Calculated properties

When rhombohedral AlBSb2 (R3m) is calculated with PBE+D4, the calculated bandgap energy is 0.00 eV.
We ran PBE0@PBE on α-silicon nitride (+2.4% strain along [11-20], no Poisson relaxation) and found that its calculated bandgap energy is 6.55 eV. In the lab, unstrained Si3N4 (P31c) shows an optical gap of 5.6 eV (powder, diffuse reflectance edge).